First-principles data

When Cu3AlGa2Te6 (space group Cm) (Cm order with 53% unlike pairs) is calculated with PBEsol, the volume is 26.8 Å³/atom. When Al3As2Sb (space group P31m) is calculated with SOGGA11 (remark: doubtful: it includes the strain energy of another functional's geometry), the energy of formation is -0.45 eV/atom. When the V-Ni-Bi compound V6NiBi2 (space group P-62m) is calculated with PET-OMat-S (machine-learned potential) (remark: without LO-TO splitting), the top optical phonon is 295 cm-1. When SnHg3STe3 (space group P3m1) is calculated with SevenNet-l3i5 (machine-learned potential), the elastic constant C44 is 7.10 GPa, the Poisson's ratio (Hill average) is 0.390, the longitudinal speed of sound in a polycrystal is 2.354 km/s, the transverse speed of sound in a polycrystal is 0.999 km/s and the elastic Debye temperature is 101.8 K. We ran PBEsol on RbKSc2Sb2O (space group I4mm) and found that its density of states within about 0.2 eV of the Fermi level is 0.053 states/eV per atom. We ran MACE-MPA-0 (machine-learned potential) on the Ni-Au compound Ni3Au (space group P6_3/mmc) and found that its shear modulus (Hill average) is 56.09 GPa, its Young's modulus (Hill average) is 151.0 GPa, its elastic constant C11 is 240.4 GPa, its elastic constant C12 is 140.0 GPa, its elastic constant C13 is 108.5 GPa and its elastic constant C33 is 279.6 GPa. We ran HSE06 on Pt3GeS4 (space group Pmm2) and found that its volume is 18.8 Å³/atom. We ran r2SCAN on CdBe3Se2Te2 (space group R3m) and found that its mean electron mass is 0.21 m_e. We ran r2SCAN on sodium chromium telluride (NaCrTe2) (space group P-3m1) (remark: without LO-TO splitting) and found that its top optical phonon is 235 cm-1. We ran r2SCAN on GeTe3 (space group P4/mmm) and found that its energy of formation is 0.09 eV/atom. We ran r²SCAN+rVV10 on CaPbTl2Se2Br2 (space group R3m) (+3.6% shear strain between [0001] and [11-20]) (remark: doubtful) and found that its mean electron mass is 0.52 m_e. When the Mg-Li-Cd-Cu compound Mg2LiCd3Cu2 (space group C222) is calculated with MS-B86bl, the density of states within about 0.2 eV of the Fermi level is 0.233 states/eV per atom. We ran MACE-MPA-0 (machine-learned potential) on barium bismuth oxide (Ba3Bi2O7) (space group I4/mmm) and found that its bulk modulus is 95 GPa. When rubidium copper magnesium sulfide (RbCuMgS2) (space group Cmme) is calculated with TM (remark: doubtful), the mean electron mass is 0.40 m_e. When the Fe-Pt-Pd-Ni compound Fe4PtPdNi2 (space group Cmmm) (at 2.5 GPa) is calculated with HSE03, the net moment is 1.82 μB/atom. We ran HSE06 on the Ta-Nb-Mo-W compound TaNb2Mo2W6 (space group Cm) and found that its calculated band gap is 0.00 eV. We ran PBEsol+SOC on the Mn-Fe-Al compound MnFe2Al4 (space group R-3m) (at 5 GPa) (remark: doubtful) and found that its net moment is 0.00 μB/atom. We ran PBEsol on W2FeB2 (space group P4/mbm) (+1% uniaxial strain along [001]) (remark: doubtful) and found that its magnetocrystalline anisotropy (positive for an easy axis) is 0.108 meV/atom and its magnetocrystalline anisotropy per volume (positive for an easy axis) is 1.669 MJ/m³. We ran HSE06 on yttrium gallium oxide (Y3GaO6) (space group Cmc2_1) (remark: doubtful) and found that its hole mass (harmonic mean over directions) is 1.835 m_e. As measured, unstrained Ga2SeTe2 (defect zincblende, vacancies without long-range order, F-43m) has a band gap of 1.27 eV (optical transmission and reflectance). We ran LDA on Ga2SeTe2 (space group R3m) (on the lattice of Sb2SeTe2) (remark: doubtful: a control may not isolate what it is meant to, or may not be quite as described) and found that its calculated band gap is 0.00 eV. When Hf2Ir2Co2GaAl (space group P-4m2) (-1.6% biaxial strain in the (001) plane) is calculated with PBEsol, the strain normal to the (001) plane is 2.349 %. We ran BEEF-vdW on the Zr-Pt-Cu compound Zr4PtCu (space group I422) and found that its energy of formation is -0.43 eV/atom. When cadmium zinc sulfide (Cd4ZnS5) (space group R3m) (+1.6% biaxial strain in the (0001) plane) is calculated with PBEsol, the volume is 24.1 Å³/atom. When Bi2SbTe3 (space group P-3m1) is calculated with PET-OMat-S+D3(BJ) (machine-learned potential), the energy of formation is -0.18 eV/atom.